Calculated properties

[r²SCAN] rh-indium oxide, sodium dopant on an indium site, 1 in 16: calculated widest gap near the Fermi level = 1.656 eV, calculated gap between filled and empty levels = 0.118 eV [measured: undoped In2O3 (corundum (α), R-3c): optical gap = 3.7 eV]
[HSE06] chalcopyrite zinc germanium phosphide, magnesium dopant on a zinc site, 1 in 8: calculated widest gap near the Fermi level = 1.965 eV, calculated gap between filled and empty levels = 1.965 eV [measured: undoped ZnGeP2 (chalcopyrite, I-42d): band gap = 2.2 eV (298 K)]
[LDA] MgAl2Se4 (space group I-42m), arsenic dopant on a selenium site, 1 in 20: calculated widest gap near the Fermi level = 1.073 eV, calculated gap between filled and empty levels = 0.252 eV
[r²SCAN] KYRuH6 (space group F-43m), neutral yttrium-on-ruthenium antisite defect, 72-atom cell (remark: doubtful): calculated widest gap near the Fermi level = 1.155 eV
[r2SCAN+D4] RbLiZnO2 (space group C2/m), Mg substituting for Zn, 1 in 6: calculated widest gap near the Fermi level = 3.053 eV, calculated gap between filled and empty levels = 3.053 eV
[M08-HX] In3Se2S (space group P3m1): calculated widest gap near the Fermi level = 3.294 eV, calculated gap between filled and empty levels = 3.294 eV
[DD-r2SCANH] alpha-zinc orthovanadate, titanium dopant on a vanadium site, 1 in 4 (remark: doubtful: a hybrid seldom loses a moment, so this one has probably kept a false state from its start): calculated widest gap near the Fermi level = 4.041 eV, calculated gap between filled and empty levels = 0.000 eV, net spin moment of the cell = 0.000 μB, largest spin moment on one atom = 0.156 μB [measured: undoped Zn3V2O8 (Cmce): band gap = 2.96 eV (powder, UV-vis absorption edge with integrating sphere)]
[GGA-PBEsol] α-triphosphorus pentanitride (space group C2/c), selenium dopant on a nitrogen site (site 2 of 3), 1 in 20: calculated widest gap near the Fermi level = 1.395 eV, calculated gap between filled and empty levels = 0.108 eV [measured: P3N5 (amorphous): optical gap = 5.1 eV (film, approximate value)]